GaAl₂Ag₃Sc₃Li₃ (space group Imm2, #44) (+0.5% biaxial strain in the (001) plane) was studied in PET-MAD-S 1.6 (machine-learned potential), where its energy relative to the unstrained cell equals 0.237 meV/atom and its mean in-plane stress, positive in tension equals 0.434 GPa. AuSbSe₂ (space group R3̄m, #166) was studied in GAM, where its density of states within about 0.2 eV of the Fermi level equals 0.284 states/eV per atom and its mean Fermi velocity equals 5.465 10⁵ m/s. Within DFT-r2SCAN, Fe2Ni3Ag (space group P4/mmm) (remark: doubtful: it relaxed to a cell whose proportions differ from the given one's by over 8%) is found to have a volume of 12.2 Å³ per atom. Within DFT-PBEsol, Pb₃Si₄Ge₇ (space group R3m, #160) (on the lattice of Sn3Si4Ge7) is found to have a density of states within about 0.4 eV of the Fermi level of 0.189 states/eV per atom. Within DFT-HSE06, MgAs2O6 (space group C2/m) is found to have a calculated smallest direct gap of 4.855 eV. Within DFT-r2SCAN, kesterite-type ZnCu₂GeS₄ (+3% biaxial strain in the (110) plane) (remark: without LO-TO splitting) is found to have a highest zone-center phonon frequency of 353 cm⁻¹. In2AgSn2 (space group P3m1) was studied in DFT-PBEsol (remark: without LO-TO splitting), where its highest zone-center phonon frequency equals 138 cm⁻¹. ordered AlAs₀.₅Sb₀.₅ (space group I4̄2d, #122) (-1.2% biaxial strain in the (001) plane) was studied in rSCAN, where its calculated band gap equals 1.51 eV. Measurements on unstrained InS (Pnnm) find a volume of 23.29 Å³/atom (diffraction). InS (space group R3̄m, #166) (-3% biaxial strain in the (0001) plane) was studied in r²SCAN+D3(BJ), where its volume equals 25.4 Å³ per atom. Within r²SCAN+D3(BJ), K₂CsP (space group Fm3̄m, #225) (remark: doubtful) is found to have a hole mass (harmonic mean over directions) of 0.943 m_e. Within HISS, NbZrAs (space group I4/mmm, #139) (-1.6% biaxial strain in the (001) plane) is found to have a volume of 17.7 Å³ per atom. Within DFT-PBEsol, Ag₆As₂O₆SeS (space group R3, #146) is found to have a formation energy of -0.31 eV per atom. Within WC, ZnTa₂Ti₃ (space group Cmmm, #65) (remark: doubtful: the cells may differ in a second way, such as a distortion that only some of them made, so their differences needn't come from the stated change) is found to have a density of states within about 0.2 eV of the Fermi level of 1.222 states/eV per atom. GaPt₆Hf (space group P4/mmm, #123) was studied in DFT-r2SCAN, where its resistivity at 300 K equals 30.0 μΩ cm. Within MACE-MPA-0 (machine-learned potential), Al₂Ga₃La (space group P3̄m1, #164) is found to have a bulk modulus of 64 GPa. W₂OF₈ (space group C2/m, #12) (+3.6% biaxial strain in the (001) plane) was studied in r²SCAN+rVV10, where its lattice constant b equals 9.001 Å, its lattice constant c equals 6.478 Å, its density equals 5.013 g/cm³, its mean distance to the nearest neighbour equals 1.882 Å, its longest distance from F to its first shell of neighbours equals 2.088 Å and its strain normal to the (001) plane equals -0.696 %.